Computed values

Sc2CuO3S (P-6m2)
functional: PBEsol
theoretical band gap: 0.00 eV

WTeO6 (P4cc), at 2.5 GPa
functional: PBEsol
lattice constant a: 5.213 Å
lattice constant c: 7.622 Å
density: 6.534 g/cm³
mean distance to the nearest neighbour: 1.870 Å
mean distance from the Te site to its 5 nearest neighbours: 1.899 Å

Cd2SSe (C2/m, No. 12), under biaxial strain of +1.5% in the (100) plane, other dimensions fixed
functional: PBE
mean distance to the nearest neighbour: 2.683 Å
shortest distance from Cd to its first shell of neighbours: 2.670 Å
longest distance from Cd to its first shell of neighbours: 3.133 Å

InN6Sc2Y3 (P3m1, No. 156), +0.5% biaxial strain parallel to (0001)
functional: PET-MAD-S 1.6 (machine-learned potential)
volume: 13.3 Å³/atom

GeO8Sn3 (P-4m2, No. 115)
functional: SevenNet-0 (machine-learned potential)
formation energy: -1.59 eV/atom

CGe5Si4Sn2 (Cm, No. 8), under 6 GPa pressure
functional: r2SCAN
density of states within about 0.4 eV of the Fermi level: 0.100 states/eV per atom

AlCoN2Ti4 (P-6m2, No. 187), under 1.5 GPa pressure
functional: r2SCAN
theoretical band gap: 0.00 eV

Cr2O9Ti2Zn2 (P-3c1, No. 165)
functional: PBE+U
largest spin moment on one atom: 2.910 μB

Ga2PSb (P-4m2, No. 115)
functional: SevenNet-0 (machine-learned potential)
volume: 24.8 Å³/atom

CoNiRu (I4mm, No. 107)
functional: PET-OMat-S (machine-learned potential)
lowest optical phonon at the zone centre (negative if imaginary): 165.9 cm⁻¹

BYNO (Fm-3m, No. 225), uniaxial ε_[111] = +1.5%, ε_⊥ = 0
functional: PBE
remark: doubtful
mean electron effective mass: 0.70 m_e

CsHgSb (P63/mmc, No. 194)
functional: LDA
bulk modulus: 27 GPa

BrNbP (P-6m2, No. 187)
functional: PBE+D3(BJ)
lowest optical phonon at the zone centre (negative if imaginary): 28.11 cm⁻¹

GeO4Si (Cmmm, No. 65), in the unit cell of TiSiO4
functional: B3LYP
theoretical smallest direct gap: 4.734 eV

zinc germanium nitride (R3m, No. 160), in the unit cell of ZnSiN2
functional: PBEsol
theoretical band gap: 0.00 eV
expt.: unstrained ZnGeN2 (Pna21): band gap 3.2 eV

rock-salt PbSe (Fm-3m)
functional: PBE
lattice constant a: 6.213 Å
density: 7.927 g/cm³
mean distance to the nearest neighbour: 3.106 Å
shortest distance from Se to its first shell of neighbours: 3.106 Å
longest distance from Se to its first shell of neighbours: 3.106 Å
expt.: a = 6.124 Å, density 8.15 g/cm³ (300 K)